- In₃Zr [I4/mmm, #139]: r2SCAN density 8.12 g/cm³, energy above competing phases -14 meV/atom, cohesive energy 3.55 eV/atom, states at Fermi level 0.28 per eV per atom
- cotunnite hafnium dioxide: HSE06 theoretical least direct gap 4.97 eV; vs expt.: HfO2 (monoclinic, P21/c): smallest direct gap = 5.61 eV (powder, 300 K, diffuse reflectance)
- B₂BiNaO₆ [R-3, #148]: HSE06 theoretical band gap 3.2 eV
- AsCeS [P4/nmm, #129]: PBE volume 22 Å³ per atom
- RbGeCl3 [R3m]: evGW0 from PBE least direct gap by evGW0 2.92 eV; vs expt.: RbGeCl3 (P21/m): optical gap = 3.9 eV (powder, UV-visible absorption edge)
- Pb3Zn3WSi2O12F2 [P321]: HSE06 magnetic moment 0.0 μB per atom
- P₄Pa₃ [I-43d, #220]: r2SCAN volume 20 Å³ per atom; vs expt.: volume = 20.00 Å³/atom (diffraction)
- double perovskite AlO₆SbSr₂: AFQMC on the volume (with the RPA's size correction and r²SCAN's curve) volume by AFQMC 11.71 Å³ per atom, bulk modulus by AFQMC 179 GPa
- LiBeCl3 [C2221]: r²SCAN0 theoretical least direct gap 8.93 eV, density 1.90 g/cm³, energy above competing phases 10 meV/atom
- chalcopyrite lithium aluminum ditelluride: HSE06 formation energy -0.9 eV per atom
- full-Heusler Ba₂HgSn: PBE volume 38 Å³ per atom
- Co₂Cs₃O₅ [P1, #1]: r²SCAN+U volume 20 Å³ per atom